In2Ga3As5 (Imm2) was studied in GW (G0W0 from HSE06), where its calculated E_g^dir equals 1.010 eV. Experimentally, Ga0.6In0.4As (alloy, F-43m) has a band gap of 0.9 eV (polycrystal, direct, n-type, extrapolated to 0 K, optical absorption).

Within PBEsol, SnHg3Se4 (I-42m) (+2% [100] uniaxial strain, lateral dimensions fixed) (remark: doubtful: the gap is so narrow that the bands may be crossed or inverted) is found to have a calculated E_g^dir of 0.992 eV.

Within MS2, rhombohedral LaCoO3 (biaxially strained by +0.5% in the (0001) plane) is found to have a calculated E_g^dir of 1.088 eV. In the lab, unstrained LaCoO3 (perovskite, R-3c) shows a band gap of 0.5 eV (low-spin state, t2g to eg gap).

Within HSE06+D3, C4H15B11Br6Si (P-1) is found to have a calculated E_g^dir of 4.958 eV.

tetradymite-type Bi2Te2Se (+3% axial strain in the [11-20] direction) was studied in PBE0, where its calculated E_g^dir equals 0.983 eV. Measurements on unstrained Bi2Te2Se (R-3m) find a band gap of 0.29 eV (maximum of Bi2Te3-Bi2Se3 alloy series, near this composition).

PbSrInSbO6 (F-43m) (at the lattice parameters of PbSrBiSbO6) was studied in HSE06, where its calculated E_g^dir equals 1.877 eV.

Within HSE06+D3, chrysene (C18H12) (pressure: 1.5 GPa) is found to have a calculated E_g^dir of 3.132 eV and a hole conductivity effective mass (directional harmonic mean) of 1.604 m0. When C18H12 (C2/c) at ambient pressure is measured, the optical gap is 3.3 eV (20 K, transmission EELS).

Within HSE06, Ga8PAs4Sb3 (R3m) is found to have a calculated E_g^dir of 0.161 eV.

Cs2AuH5 (I4mm) (-1% biaxial strain in the (001) plane) was studied in HSE06, where its calculated E_g^dir equals 2.305 eV, its hole conductivity effective mass (directional harmonic mean) equals 1.413 m0, its E(ε) − E(0) equals 0.262 meV per atom and its average in-plane normal stress (+ tensile, − compressive) equals -0.178 GPa.

CoSCl (C2/m) was studied in HSE06, where its calculated E_g^dir equals 2.555 eV.

CFN (I4mm) (pressure: 4 GPa) was studied in HISS, where its calculated E_g^dir equals 9.130 eV.

Within EV93, pseudobrookite-type MgTi2O5 ([010]–[100] shear strain: +1.8%) is found to have a calculated E_g^dir of 3.003 eV. Measurements on unstrained MgTi2O5 (Cmcm) find a band gap of 3.6 eV (298 K).

Within PBEsol, Cu2GaAlS4 (I-4) (-1.5% uniaxial strain along [110]) is found to have a calculated E_g^dir of 1.297 eV.

HfSnSe4 (P-3m1) (+2% biaxial strain in the (0001) plane) was studied in GW (G0W0 from PBE), where its calculated E_g^dir equals 1.655 eV.

Sr3Sb2O8 (R-3m) (biaxially strained by -1% in the (0001) plane) was studied in PBEsol+D3(BJ), where its calculated E_g^dir equals 2.713 eV.

Within HSE06+D3, C6H12N2PdS4 (P-1) (pressure: 3 GPa) is found to have a calculated E_g^dir of 3.474 eV.

RbLiH2Br2Cl2 (C2) (+2.4% uniaxial strain along [010], other dimensions held) was studied in HSEsol, where its calculated E_g^dir equals 5.569 eV.

Within r2SCANh, Al3Ga3S6TeSe2 (Cm) (biaxially strained by +1% in the (001) plane) is found to have a calculated E_g^dir of 1.748 eV.

ZnAl2S4 (P-3m1) was studied in MGGAC, where its calculated E_g^dir equals 2.035 eV.

Within HSE06, Ga2GeO5 (Pnnm) (pressure: 5 GPa) is found to have a calculated E_g^dir of 4.598 eV.

GaAl2B2P5 (R3m) was studied in GW (G0W0 from r2SCAN), where its calculated E_g^dir equals 1.810 eV and its median optical excitation energy equals 6.045 eV.

Within CAM-B3LYP, TeAsI (P21/m) is found to have a calculated E_g^dir of 3.462 eV.

Within HSE06@PBE, HgMgSe2 (R3m) is found to have a calculated E_g^dir of 1.056 eV.

Mg2AgGaSeO3 (Cm) was studied in LDA, where its calculated E_g^dir equals 1.002 eV.